Computed values

We ran r2SCAN on Ge₂N₃Na in #36 and found that its volume is 12.2 Å³ per atom.
When Sc6Rh8Pb3 in P3m1 is calculated with r2SCAN, the density is 9.47 g/cm³, the energy above competing phases is -4 meV/atom, the cohesive energy is 5.31 eV/atom and the states at Fermi level is 0.21 per eV per atom.
We ran r2SCAN+rVV10 on PtSiTi in #216 and found that its volume is 16.7 Å³ per atom.
We ran r2SCAN+rVV10 on the (110) luzonite Ga₀.₇₅Al₀.₂₅As surface in #215 and found that its semilocal electron affinity is 3.92 eV and its semilocal ionisation energy is 5.27 eV.
When NiO₇Pm₄ in #12 is calculated with HSE06 (remark: 4f levels left out), the calculated least direct gap is 2.95 eV and the calculated band gap with spin-orbit coupling is 2.88 eV.
When the (001) Cd₇ClHS₇ surface in #11 is calculated with HSE06, as a correction to r2SCAN+rVV10, the ionisation energy by HSE06 is 6.51 eV and the electron affinity by HSE06 at the most stable face is 4.09 eV.
When NNiTh₂ in #63 is calculated with LDA, the magnetic moment is 0.00 μB per atom.
When CuKSe₂TeZr in #62 is calculated with r2SCAN, the volume is 26.8 Å³ per atom.
We ran r2SCAN on the (101) face of NaBiS₂ (sodium bismuth sulfide) in #141 and found that its surface energy is 0.32 J/m².
We ran r2SCAN on CuAlTe2 in Pna21 and found that its bulk modulus is 56 GPa.
When the (101̄) Ac₂MgTe₆Zr surface in #14 is calculated with r2SCAN+rVV10, the surface energy is 0.57 J/m².
We ran r2SCAN on CsO₃Pa in #12 and found that its shear modulus is 19 GPa and its Young's modulus is 50 GPa.
When B₆Ba₈N₁₂Zn in #227 is calculated with PBEsol ΔSCF, scaled to measurement (remark: in a strongly distorted host), the estimated energy of Ce³⁺'s lowest 4f-5d absorption is 2.60 eV.
We ran r2SCAN on Ge₃La₅ in #193 (remark: the magnetic order is undecided) and found that its magnetic moment is 0.17 μB per atom.
We ran PBEsol on Ba₄PdPt₃Si₄ in #146 and found that its mean energy of a set of vacancies is 2.24 eV.
When Ag₁₄Eu₂Pd₃ in #166 is calculated with r2SCAN, the volume is 19.2 Å³ per atom.